Calculated properties

Formula  Symmetry  Theory  Incompressibility [GPa]  measured
B4C  Cm  BEEF-vdW  237  B4C (rhombohedral, R-3m): bulk modulus = 254 GPa (298 K)
calcite-type FeCO3  -  RPBE, under hydrostatic pressure  76  bulk modulus = 117 GPa (calcite structure, powder, 300 K, high-pressure XRD)
K2Zn(CN)4  Fd-3m  revTPSS  15  -
cubic NiS2  -  r2SCAN+D4  98  bulk modulus = 109 GPa (vaesite, isothermal, linear P-V fit to 4 GPa, static compression)
monoclinic Cu2GeS3  -  BLYP  58  -
211 MAX phase Ta2AlC  -  vdW-DF-cx  204  bulk modulus = 251 GPa (by compression in a diamond-anvil cell)
hcp Tm  P6_3/mmc  LAK  48  bulk modulus = 45 GPa (293 K, adiabatic)
CeRu4Sb12  Im-3  PBE  95  bulk modulus = 96.6 GPa (filled skutterudite, single crystal, 4.2 K, ultrasonic phase comparison)
tongbaite (Cr3C2)  -  LDA  370  bulk modulus = 292 GPa (powder, synchrotron XRD in a diamond anvil cell to 44.5 GPa)
rutile GeO2  P4_2/mnm  B3LYP, Reuss's bound, as under hydrostatic pressure  220  bulk modulus = 265 GPa (rutile type, K' fixed at 4, high-pressure X-ray diffraction)
rocksalt KBr  -  revTPSS  13  bulk modulus = 15.2 GPa (NaCl type, mean cation polyhedral modulus, equals crystal's by symmetry)
lillianite (Pb3Bi2S6)  -  vdW-DF3-opt2  54  -